Simulation summary

| Crystal | Space group | Case | Method | Remark | Result | observed |
|---|---|---|---|---|---|---|
| C4H4N8O2 | P21/c | - | MACE-MPA-0+D3(BJ) (machine-learned potential) | - | cell volume per atom 11.0 Å³/atom | volume 10.03 Å³/atom (153 K, diffraction) |
| ZrNi7 | P-6m2 | on the lattice of NbNi7 | LDA | - | calculated electronic band gap 0.00 eV | - |
| monoclinic AlNbO4 | C2/m | - | DD-PBE0 | - | calculated electronic band gap 6.05 eV | - |
| monoclinic WHf3S4Se4 | Cm, #8 | Cm ordered phase, 50% dissimilar pairs | PET-MAD-S 1.6 (machine-learned potential) | doubtful: a label or description may not fit the structure that was computed | energy relative to the R3m ordering 0.955 meV per atom | - |
| NiZn2Cu5 | Pmmm | - | SG4 | - | electronic DOS in a window of about ±0.2 eV centered on the Fermi energy 0.371 states/eV per atom | - |
| orthorhombic BeHg2SSe2 | Cmc2_1, #36 | - | PET-MAD-S 1.6 (machine-learned potential) | - | incompressibility 60 GPa | - |
| Ba4CuAgAu2O8 | I4/mmm | at 10 GPa | PBEsol | - | cell volume per atom 15.5 Å³/atom | - |
| triclinic C14H16Cl2N2O6 | P-1, #2 | external pressure of 0.5 GPa | DD-RSH-CAM | - | calculated minimum vertical band gap 4.234 eV | - |
| trigonal MgDy2S3 | P-3m1, #164 | - | r2SCAN | - | electronic DOS in a window of about ±0.2 eV centered on the Fermi energy 1.956 states/eV per atom; degree of spin polarisation around EF -91.50 %; largest local spin magnetic moment μ_spin 4.447 μ_B | - |
| orthorhombic MgZnGa2Al2O8 | Imm2, #44 | - | G0W0+BSE | - | reflectance R at λ = 589 nm 9.072 %; refractive index at 589 nm 1.862 | - |
| Sr2Au3AlSi4 | P-4m2 | - | r2SCAN | - | D_calc 7.598 g/cm^3; mean nearest-neighbour distance 2.694 Å; lattice parameter a 4.289 Å; cell parameter along the c axis 10.76 Å; average first-shell bond length around the Si site 2.572 Å | - |
| cubic krypton | Im-3m, #229 | - | HSE06+D3 | - | cell volume per atom 56.4 Å³/atom | - |
| USSe | Pnma | +1.5% uniaxial strain along [100], other dimensions held | PBEsol | - | calculated electronic band gap 0.00 eV | - |
| Cd3Ge5Se2Te6 | Cm | - | PBEsol | - | cell volume per atom 25.3 Å³/atom | - |
| urea phase IV (CH4N2O) | - | external pressure of 0.5 GPa | HSE06+D3(BJ) | - | calculated minimum vertical band gap 7.169 eV; direction-averaged hole mass mh (harmonic mean) 2.832 m₀ | - |
| monoclinic MnAu3Ga | P2_1/m, #11 | in the ferromagnetic phase | r2SCAN | - | electronic DOS in a window of about ±0.2 eV centered on the Fermi energy 0.278 states/eV per atom; degree of spin polarisation around EF -7.87 %; largest local spin magnetic moment μ_spin 4.106 μ_B | - |
| trigonal Hg2Cd6S7Se | P3m1, #156 | +2% equibiaxial strain in (11-20) | MN15-L | - | calculated electronic band gap 0.71 eV | - |
| tetragonal YSc2Pd3 | P4/mmm, #123 | external pressure of 2.5 GPa | r2SCAN | - | change in cell volume -2.096 % | - |
| tetragonal NdOI | P4/nmm, #129 | - | mBEEF | - | largest local spin magnetic moment μ_spin 2.863 μ_B | - |
| orthorhombic CaCdCu4O6 | Pmm2, #25 | +1% equibiaxial strain in (001) | PBEsol | - | cell volume per atom 12.0 Å³/atom | - |
| hexagonal ZrPdGe | P-6m2, #187 | - | LDA | doubtful: it includes the strain energy of another functional's geometry | relative energy vs. the Pnma polymorph 104.5 meV per atom | - |
| monoclinic Sc6Co3AsP2 | C2, #5 | external pressure of 10 GPa | r2SCAN | - | electronic DOS in a window of about ±0.4 eV centered on the Fermi energy 0.606 states/eV per atom | - |
| monoclinic BaSiSe3 | C2/m, #12 | - | r2SCAN | - | CBM effective mass 0.73 m₀ | - |
| monoclinic Ag2Sb2MnS6 | C2/m, #12 | - | LDA | doubtful: it includes the strain energy of another functional's geometry | E_f -0.25 eV per atom | - |